DFT results

Task: estimate the GGA-PBEsol result for hafnium titanate (HfTiO4) (space group Cmmm, no. 65).
Answer: enthalpy of formation -3.26 eV atom⁻¹
When HfTiO4 (orthorhombic alpha-PbO2 type, disordered, Pbcn) is measured, the formation enthalpy is -3.513 eV/atom (powder, 298 K, oxide-melt solution calorimetry with tabulated oxide enthalpies).

Task: estimate the r²SCAN result for ZnBi2GeO6 (space group R3, no. 146) (remark: doubtful: it includes the strain energy of another functional's geometry).
Answer: enthalpy of formation -1.55 eV atom⁻¹

Task: estimate the PBE+D3 result for antimony sulfide (Sb2S3) (space group R-3m, no. 166).
Answer: enthalpy of formation -0.28 eV atom⁻¹
Experiment gives Sb2S3 (Pnma) a formation enthalpy of -35.7 kcal/mol (291 K).

Q: What does PBE+D4 give for In2AsSb (space group P-4m2, no. 115)?
A: The enthalpy of formation is -0.10 eV atom⁻¹.